Computed values

With r²SCAN+D3, we obtain for spinel V2FeO4 (remark: D3 may have made this false) a single-crystal elastic constant C33 of 292 GPa, a single-crystal elastic constant C44 of 70.2 GPa and a single-crystal elastic constant C66 of 70.2 GPa.
With r²SCAN+U, we obtain for spinel ZFO [Fd-3m, no. 227] a single-crystal elastic constant C33 of 255 GPa, a single-crystal elastic constant C44 of 94.9 GPa and a single-crystal elastic constant C66 of 94.9 GPa. Experimentally, it has a C44 of 75.9 GPa (single crystal, 0 K, ultrasound velocity).
With r²SCAN0, we obtain for L12 scandium trialuminide a single-crystal elastic constant C33 of 211 GPa, a single-crystal elastic constant C44 of 85.7 GPa and a single-crystal elastic constant C66 of 85.7 GPa.
Calculations on zircon-type ZrSiO4 with vdW-DF2 yield a single-crystal elastic constant C33 of 413 GPa, a single-crystal elastic constant C44 of 98.2 GPa and a single-crystal elastic constant C66 of 46.6 GPa. In the lab, ZrSiO4 (I41/amd) shows a C33 of 490 GPa (zircon), a C44 of 113.1 GPa (single crystal, 295 K, adiabatic) and a C66 of 48.5 GPa (zircon, single crystal, set iii of three).
With vdW-DF2, we obtain for zinc-blende aluminium phosphide a single-crystal elastic constant C33 of 122 GPa, a single-crystal elastic constant C44 of 63.7 GPa and a single-crystal elastic constant C66 of 63.7 GPa.
Calculations on alpha-Sr3(PO4)2 [R-3m] with BEEF-vdW yield a single-crystal elastic constant C33 of 155 GPa, a single-crystal elastic constant C44 of 34.0 GPa and a single-crystal elastic constant C66 of 36.9 GPa.
Calculations on Re2P [Pnma, no. 62] with r2SCAN meta-GGA yield a single-crystal elastic constant C33 of 524 GPa, a single-crystal elastic constant C44 of 221 GPa and a single-crystal elastic constant C66 of 188 GPa.
Calculations on rock-salt magnesia with r²SCAN+D4 yield a single-crystal elastic constant C33 of 319 GPa, a single-crystal elastic constant C44 of 158 GPa and a single-crystal elastic constant C66 of 158 GPa. Experimentally, it has a C44 of 151.4 GPa (NaCl type, single crystal).
With rev-vdW-DF2, we obtain for galenobismutite (Bi2PbS4) a single-crystal elastic constant C33 of 86.0 GPa, a single-crystal elastic constant C44 of 37.2 GPa and a single-crystal elastic constant C66 of 24.9 GPa.
Calculations on eulytite-type BGO with BLYP yield a single-crystal elastic constant C33 of 90.0 GPa, a single-crystal elastic constant C44 of 35.9 GPa and a single-crystal elastic constant C66 of 35.9 GPa. When it is measured, the C44 is 43.6 GPa (single crystal, 298 K).
Calculations on perovskite OsNaO3 with RPBE yield a single-crystal elastic constant C33 of 246 GPa, a single-crystal elastic constant C44 of 67.9 GPa and a single-crystal elastic constant C66 of 70.2 GPa.
With revPBE, we obtain for cubic zirconium mononitride a single-crystal elastic constant C33 of 507 GPa, a single-crystal elastic constant C44 of 115 GPa and a single-crystal elastic constant C66 of 115 GPa. Experimentally, ZrN (Fm-3m) has a C44 of 138 GPa (rock salt).
With r²SCAN+rVV10, we obtain for rhenium tetraboride [P6_3/mmc, no. 194] a single-crystal elastic constant C33 of 1067 GPa, a single-crystal elastic constant C44 of 193 GPa and a single-crystal elastic constant C66 of 240 GPa.
With DFT-LDA, we obtain for rock-salt silver(I) chloride [Fm-3m, no. 225] a single-crystal elastic constant C33 of 97.8 GPa, a single-crystal elastic constant C44 of 4.5 GPa and a single-crystal elastic constant C66 of 4.5 GPa. As measured, AgCl (Fm-3m) has a C44 of 6.25 GPa (single crystal, 293 K, ultrasonic).
Calculations on manganese(II) orthosilicate [Pnma, no. 62] with r²SCANh yield a single-crystal elastic constant C33 of 261 GPa, a single-crystal elastic constant C44 of 53.6 GPa and a single-crystal elastic constant C66 of 43.3 GPa.
With optB86b-vdW, we obtain for dioptase (CuSiO3·H2O) a single-crystal elastic constant C33 of 159 GPa, a single-crystal elastic constant C44 of 38.6 GPa and a single-crystal elastic constant C66 of 38.8 GPa.